LaMnSi2 (Cmcm): theory against experiment

Net moment. Calculations give 0.463 μB/atom with SOGGA, 0.505 μB/atom with SCAN, 1.029 μB/atom with HSE12s, 0.419 μB/atom with DFT-LDA, 0 μB/atom with DFT (r2SCAN), 0.458 μB/atom with PBEsol+SOC, 0.985 μB/atom with hybrid DFT (HSE06), 0.472 μB/atom with DFT (PBE), 0.829 μB/atom with LAK, 0.45 μB/atom with AM05, 0.504 μB/atom with r2SCAN+rVV10, 0.471 μB/atom with RPBE, 0.457 μB/atom with DFT (PBEsol) and 0.448 μB/atom with BLYP. In the lab it is 0.45 μB/atom (extrapolated to infinite field, at 4.2 K, by magnetic measurements, on a polycrystal).

Volume. Calculations give 18.1 Å³/atom with revTPSS, 18.57 Å³/atom with SevenNet-l3i5 (machine-learned potential), 17.76 Å³/atom with SOGGA, 19.05 Å³/atom with MACE-MPA-0 (machine-learned potential), 19.63 Å³/atom with DFT (r2SCAN), 18.55 Å³/atom with DFT (PBE), 20.06 Å³/atom with hybrid DFT (HSE06), 17.95 Å³/atom with DFT (PBEsol), 18.56 Å³/atom with PET-OMat-S (machine-learned potential), 18.58 Å³/atom with SevenNet-0 (machine-learned potential) and 20.47 Å³/atom with HSE12s. In the lab it is 18.86 Å³/atom (293 K, diffraction).